SrCaZr8(PO4)12 (P-1, triclinic) / HSE06 / computed band gap 6.30 eV
Pb2TcBr8 (lead technetium bromide) (C2/m, monoclinic) / HSE06 / computed band gap 2.22 eV
cubic Tl2O3 / HSE06 / computed band gap 0.22 eV; vs measured: band gap = 1.6 eV (avicennite)
YVO2(SeO3)2 (Aem2, orthorhombic) / HSE06 / computed band gap 2.57 eV; vs measured: band gap = 2.7 eV (powder, UV-vis diffuse reflectance)
CaIrAl4 (Pmma) / r2SCAN / computed band gap 0.00 eV
SrHgF5 (C2/c) / HSE06 / computed band gap 1.30 eV
intermetallic LaNbRh2Bi2 (Pmn2_1, orthorhombic) / HSE06 / computed band gap 1.04 eV
behoite (Be(OH)2) / HSE06 / computed band gap 7.48 eV
BaCeBeSe4 (barium cerium beryllium selenide) (P2_1/m, monoclinic) / HSE06 / computed band gap 0.00 eV
Rb2InBr3 (rubidium indium bromide) (C2/c, monoclinic) / HSE06 / computed band gap 3.70 eV
C6H8ClCuN2 (C2/c, monoclinic) / HSE06 / computed band gap 2.56 eV
intermetallic Ba2LaCu6 (P6/mmm, hexagonal) / r2SCAN / computed band gap 0.00 eV